First-principles data

MnRuP2 (P2_1/m, No. 11) | r2SCAN | density of states within about 0.2 eV of the Fermi level 0.455 states/eV per atom
AlBN2 (P-4m2, No. 115), (001)-plane biaxial strain: -3.6% | LDA | strain normal to the (001) plane 2.283 %
KInHf2Se6 (Amm2, No. 38), at a pressure of 6 GPa | PBEsol | volume 24.1 Å³/atom
MgZnO2 (P3m1), -1% biaxial strain in the (0001) plane | PBE0@PBE | calculated smallest direct gap 4.077 eV [measured: MgZnO2 (alloy, P63mc): band gap 4.5 eV (film)]